Crystal, Symmetry, Case, Theory, Remark, Computed band gap [eV], measured
Pd2Zn5, C2/c, -, r²SCAN, -, 0.00, -
Cd₇PtSi₈As₄P₁₂, P1, -, r²SCANh, -, 0.63, -
CdMg₂O₃, P-3m1, -, HSE06, -, 3.69, -
AuAl15Bi8As8, C2, -, HSE06, -, 0.00, -
MgCu₂SiSe₂S₂, C2, -, r²SCAN+rVV10, -, 1.70, -
Sr3(AsO4)2, R-3m, -, HSE06 with spin-orbit coupling, -, 6.14, -
AlZn₂CuSe₄, I-42m, -, HSE06, -, 2.19, -
orthorhombic perovskite ZrCaS₃, -, -, HSE06, -, 2.03, -
WSn₁₁Pb₄Te₁₆, I4/mmm, -, r²SCAN+rVV10, -, 0.00, -
GaCu₂Se₂S, Cc, -, r²SCAN, -, 0.00, -
Zn₁₆Hg₇Mg₈GeS₃₂, P-42m, -, r²SCANh, -, 1.63, -
HgNa₂SiTe₄, C2, -, HSE06, -, 1.97, -
TlF₃, Pnma, -, DD-r²SCANH with spin-orbit coupling, -, 4.84, -
AgSbSe₃, C2/m, -, r²SCANh, -, 0.00, -
Al₁₆Co₈O, F-43m, nonmagnetic calculation, r²SCAN, -, 0.00, -
CrTa₂B₂, P4/mbm, -, r²SCAN, -, 0.00, -
Cs₂WO₈, P2₁/c, -, HSE06, -, 4.21, -
SrCaPb, Pnma, -, HSE06, -, 0.58, -
HfSrN₂, P4/nmm, -, DD-r²SCANH with spin-orbit coupling, -, 2.97, -
Pm16TeSe7O48, P-1, -, HSE06, 4f levels left out, 4.79, -
chalcopyrite GaCuTe₂, -, -, HSE06, -, 1.32, band gap = 1.23 eV (chalcopyrite)
GeB₃₁N₃₂, Imm2, -, r²SCAN+rVV10, -, 0.00, -
Tb₂PbI₂, P-3m1, -, r²SCAN+rVV10, 4f levels left out, 0.10, -
InS, Pnnm, -, r²SCAN, -, 1.80, "band gap = 1.9 eV (single crystal, 300 K, optical measurements)"